Calculated properties

Within PET-OMat-S (machine-learned potential), NiZnIn2 (P-3m1) is found to have a cell volume per atom of 20.1 Å³/atom.

PbSi₃C₄ (P3m1) was studied in GFN1-xTB (tight binding), where its cell volume per atom equals 12.6 Å³/atom.

C15 ZrV2 (Fd-3m) (-2.4% biaxial strain in the (001) plane) was studied in MACE-MPA-0 (machine-learned potential), where its cell volume per atom equals 16.3 Å³/atom. Measurements on unstrained ZrV2 (Fd-3m) find a volume of 17.15 Å³/atom (diffraction).

AlScO₃ (R3c) (uniaxial strain ε = -1% along [11̄00]) was studied in rigid-ion Morse (force field), where its cell volume per atom equals 10.0 Å³/atom. In the lab, unstrained AlScO3 (Pnma) shows a volume of 9.30 Å³/atom (293 K, diffraction).

Within PET-OMat-S (machine-learned potential), Pb3F5I (Cmc21) is found to have a cell volume per atom of 21.5 Å³/atom.

SnMnCa (P4/nmm) was studied in DFT (LDA) (remark: not the ground state), where its cell volume per atom equals 23.1 Å³/atom. As measured, it has a volume of 25.16 Å³/atom (diffraction).

Tl₂Te₅ (I4/m) was studied in PET-OMat-S+D3(BJ) (machine-learned potential), where its cell volume per atom equals 33.7 Å³/atom.

Within DFT-PBEsol, InBN₂ (R3m) is found to have a cell volume per atom of 10.4 Å³/atom.

Within DFT-PBEsol, TaP (P6̄m2) is found to have a cell volume per atom of 15.5 Å³/atom.

Fe₂CaO₄ (Cmcm) (uniaxial strain ε = +2% along [001]) was studied in SevenNet-0 (machine-learned potential), where its cell volume per atom equals 11.2 Å³/atom.

Within DFT-PBEsol, ZrSi3O8 (P3) (at 1.5 GPa) is found to have a cell volume per atom of 17.5 Å³/atom.

Within DFT-PBE, Ga₂MgSiO₆ (P6̄m2) is found to have a cell volume per atom of 10.4 Å³/atom.

Within DFT-PBEsol, Sn₂CuAg₂Ni₃ (Pm) is found to have a cell volume per atom of 14.5 Å³/atom.

Cd₃SSe₂ (R3) ((0001) in-plane biaxial strain of +1%) was studied in DFT (r2SCAN), where its cell volume per atom equals 28.0 Å³/atom.

CdZnO₂ (P4/mmm) was studied in DFT-PBEsol, where its cell volume per atom equals 11.6 Å³/atom.

Within DFT-PBEsol, ZnPd₂Ti (P4/mmm) ((001) in-plane biaxial strain of +1%) is found to have a cell volume per atom of 14.7 Å³/atom.